Within r²SCAN, VMnB in P-62m (remark: metallic, and in good metals electrons carry most of the heat) is found to have a bulk over shear modulus of 1.40, a longitudinal sound speed of 9.29 km/s, a transverse sound speed of 5.62 km/s, a mean sound speed of 6.22 km/s, a Debye temperature of 876 K and a minimum lattice thermal conductivity of 2.6 W/(m K).

Within r²SCAN, Ta2NbW2Mo4 in C2/m (remark: metallic, and in good metals electrons carry most of the heat) is found to have a bulk over shear modulus of 2.26, a longitudinal sound speed of 5.48 km/s, a transverse sound speed of 2.89 km/s, a mean sound speed of 3.23 km/s, a Debye temperature of 379 K and a minimum lattice thermal conductivity of 0.97 W/(m K).

Co2SnGe in P21/c was studied in r²SCAN, where its bulk over shear modulus equals 2.23, its longitudinal sound speed equals 5.12 km/s, its transverse sound speed equals 2.71 km/s, its mean sound speed equals 3.03 km/s, its Debye temperature equals 370 K and its minimum lattice thermal conductivity equals 0.98 W/(m K).

V3WMn2 in P4/mmm was studied in r²SCAN (remark: metallic, and in good metals electrons carry most of the heat), where its bulk over shear modulus equals 1.25, its longitudinal sound speed equals 5.42 km/s, its transverse sound speed equals 3.37 km/s, its mean sound speed equals 3.72 km/s, its Debye temperature equals 462 K and its minimum lattice thermal conductivity equals 1.2 W/(m K).

Cs2NaCrCl6 in Fm-3m was studied in r2SCAN+U+rVV10, where its bulk over shear modulus equals 1.64, its longitudinal sound speed equals 3.80 km/s, its transverse sound speed equals 2.20 km/s, its mean sound speed equals 2.44 km/s, its Debye temperature equals 244 K and its minimum lattice thermal conductivity equals 0.51 W/(m K).

Within r²SCAN, CaSi2B2O8 in P-1 is found to have a bulk over shear modulus of 1.34, a longitudinal sound speed of 9.45 km/s, a transverse sound speed of 5.78 km/s, a mean sound speed of 6.38 km/s, a Debye temperature of 937 K and a minimum lattice thermal conductivity of 2.8 W/(m K). In experiments on CaSi2B2O8 (Pnma), the mean speed of sound is 5.307 km/s (measured elastic constants) and the Debye temperature is 723 K (single crystal, from elastic constants, mean sound speed from measured single-crystal elastic constants).

Within r2SCAN+U, Y2NiB4O10 in P2_1/c is found to have a bulk over shear modulus of 1.66, a longitudinal sound speed of 8.88 km/s, a transverse sound speed of 5.13 km/s, a mean sound speed of 5.70 km/s, a Debye temperature of 815 K and a minimum lattice thermal conductivity of 2.5 W/(m K).

Within r²SCAN, Ga2O3 in P6_3/mmc is found to have a bulk over shear modulus of 2.53, a longitudinal sound speed of 7.34 km/s, a transverse sound speed of 3.73 km/s, a mean sound speed of 4.18 km/s, a Debye temperature of 575 K and a minimum lattice thermal conductivity of 1.8 W/(m K). As measured, Ga2O3 (C2/m) has a Debye temperature of 562 K (single crystal, from elastic constants measured by resonant ultrasound spectroscopy).

Within r²SCAN, RuRh5B4 in C2/m (remark: metallic, and in good metals electrons carry most of the heat) is found to have a bulk over shear modulus of 2.50, a longitudinal sound speed of 6.37 km/s, a transverse sound speed of 3.25 km/s, a mean sound speed of 3.65 km/s, a Debye temperature of 487 K and a minimum lattice thermal conductivity of 1.4 W/(m K).

C20H30N2O6P2 in P-1 was studied in r2SCAN+rVV10, where its bulk over shear modulus equals 2.49, its longitudinal sound speed equals 3.87 km/s, its transverse sound speed equals 1.98 km/s, its mean sound speed equals 2.22 km/s, its Debye temperature equals 317 K and its minimum lattice thermal conductivity equals 1.0 W/(m K).

C13H12O3 in P2_1 was studied in r2SCAN+rVV10, where its bulk over shear modulus equals 2.09, its longitudinal sound speed equals 3.81 km/s, its transverse sound speed equals 2.06 km/s, its mean sound speed equals 2.30 km/s, its Debye temperature equals 325 K and its minimum lattice thermal conductivity equals 1.0 W/(m K).

Within r2SCAN+rVV10, YIn3Se4 in R-3m is found to have a bulk over shear modulus of 2.07, a longitudinal sound speed of 3.58 km/s, a transverse sound speed of 1.94 km/s, a mean sound speed of 2.17 km/s, a Debye temperature of 215 K and a minimum lattice thermal conductivity of 0.46 W/(m K).